Simulation summary

When ScRhSe in F-43m is calculated with r2SCAN+rVV10, the shear modulus is 40 GPa and the Young's modulus is 109 GPa.

We ran r2SCAN meta-GGA on RaBa₃Ta₂O₉ in P321 and found that its calculated band gap is 4.08 eV.

We ran r2SCAN meta-GGA on Co₂CuAl₃ in P-3m1 and found that its magnetic moment is 0.00 μB/atom.

When Ti₆O₁₁ in C2/m is calculated with r2SCAN meta-GGA, the formation energy is -3.23 eV/atom. In the lab, Ti6O11 (P-1) shows a formation enthalpy of -5248.1 kJ/mol (298 K).

When AgI4Br5 in C2 is calculated with r2SCAN+rVV10, the density is 4.98 g/cm³ and the energy above competing phases is 6 meV/atom.

When LiCuCdBr₄ in I-4 is calculated with DFT (PBE), the calculated least direct gap is 1.29 eV.

When UMoO₅ in P222₁ is calculated with r2SCAN+rVV10, the largest atomic moment is 0.92 μB, the magnetisation is 0.00 T and the lead of parallel spins over the best other order is -30 meV per magnetic atom.

When KCdAs in P-6m2 is calculated with r2SCAN meta-GGA, the density is 4.12 g/cm³, the energy above competing phases is 37 meV/atom and the cohesive energy is 2.12 eV/atom.

We ran DFT (PBE) on Li₂MgSiS₄ in Pmn2₁ and found that its magnetic moment is 0.00 μB/atom.

When boron(III) fluoride (BF₃) in P4₁2₁2 is calculated with CCSD(T) on pairs of molecules (with Hartree-Fock, MP2 and D4 for the rest), the lattice energy by CCSD(T) is 25.9 kJ/mol.

We ran DFT (PBE) on Li₂Mn₃V₂Cl₁₂ in C2/m and found that its magnetic moment is 0.00 μB/atom.

When TlCdVO₄ in P6₃ is calculated with r2SCAN meta-GGA, the density is 5.48 g/cm³, the energy above competing phases is 48 meV/atom and the cohesive energy is 4.60 eV/atom.

When CaCoGe₂ in P2₁/m is calculated with r2SCAN meta-GGA, the magnetic moment is 0.00 μB/atom.

When antifluorite dilithium selenide in Fm-3m is calculated with r2SCAN+rVV10, the density is 2.91 g/cm³, the energy above competing phases is -325 meV/atom and the cohesive energy is 3.40 eV/atom. As measured, it has a density of 2.91 g/cm³ and a cohesive energy of 3.34 eV per atom (heats of formation).

We ran r2SCAN+U on Sm₂MgCoO₆ in P2₁/c and found that its volume is 11.1 Å³/atom.

We ran LAK on Li₅Mg₂P₃ in P-3m1 and found that its calculated band gap is 1.72 eV.

When BaCdH₄ in I4₁/a is calculated with r2SCAN meta-GGA, the volume is 16.0 Å³/atom.

We ran r2SCAN meta-GGA on Sr₂Pm₄H₂O₇ in C2/m and found that its formation energy is -2.92 eV/atom.

When YNbN₂I₂ in P2₁/m is calculated with PET-MAD, harmonic (on a structure that the potential relaxed and DFT didn't), the lowest optical phonon at Γ (negative if imaginary) by a learned potential is 27 cm⁻¹, the highest phonon at Γ without the LO shift by a learned potential is 819 cm⁻¹, the lowest phonon among the waves that double the cell (negative if imaginary) by a learned potential is 14 cm⁻¹, the most imaginary phonon (negative, or 0 if there is none) by a learned potential is 0 cm⁻¹, the top of the phonon spectrum by a learned potential is 822 cm⁻¹ and the mean phonon frequency by a learned potential is 267 cm⁻¹.

We ran r2SCAN meta-GGA on KCaGeS₃ in Cm and found that its formation energy is -1.43 eV/atom.

We ran PBE against the same mixture on Li₅Nd₃C₂ in P4/mmm (compare: mixture) and found that its energy in PBE above the mixture of its competing phases is 27 meV per atom.

When ThNb₄C₅ in C2/m is calculated with r2SCAN meta-GGA, the volume is 12.9 Å³/atom.

We ran r2SCAN meta-GGA on VCo₃ in P6₃/mmc and found that its volume is 10.8 Å³/atom. Measurements on VCo3 (P6/mmm) find a volume of 11.21 Å³/atom (diffraction).

When zircon-type ScPO4 in I41/amd is calculated with HSE06 hybrid DFT, the calculated band gap is 6.70 eV. As measured, it has a band gap of 7.2 eV.

When V₃SnN in R-3c is calculated with r2SCAN meta-GGA, the formation energy is -0.61 eV/atom.

When ZrMnSi in Pnma is calculated with r2SCAN meta-GGA, the bulk modulus is 128 GPa.

When Mo₂CrB₂ in P4/mbm (double counting: fixed, kelvin: 600) is calculated with PBEsol+DMFT at 600 K with a fixed double counting, paramagnetic, the paramagnet's gap by DMFT is 0.0 eV, the mass enhancement by DMFT is 1.3, the electronic heat capacity coefficient γ by DMFT, per formula unit is 9.7 mJ/(mol K²), the paramagnet's largest lasting local moment along one axis by DMFT is 0.4 μB and the largest instantaneous local moment along one axis by DMFT is 1.95 μB.

When Ag₂AuIn₅Bi in Ima2 is calculated with r2SCAN meta-GGA, the density is 9.52 g/cm³, the energy above competing phases is 85 meV/atom, the cohesive energy is 2.67 eV/atom and the states at Fermi level is 0.40 per eV per atom.

When Ba₃Tb₂O₅I₂ in I4/mmm is calculated with r2SCAN+rVV10, the formation energy is -3.14 eV/atom.

When Co₃ZnH in P4/mmm is calculated with DFT (PBEsol), the largest atomic moment is 1.32 μB, the magnetisation is 0.00 T, the size of the spin polarisation at Fermi level is 0.0 % and the lead of parallel spins over the best other order is -4 meV per magnetic atom.

We ran r2SCAN meta-GGA on BeV₂O₆ in I4/mmm and found that its density is 1.68 g/cm³, its energy above competing phases is 11 meV/atom and its cohesive energy is 5.93 eV/atom.

When NiZnSb in P4/nmm (non-spin-polarized) is calculated with r2SCAN meta-GGA, the density is 8.21 g/cm³, the cohesive energy is 3.08 eV/atom and the states at Fermi level is 0.35 per eV per atom.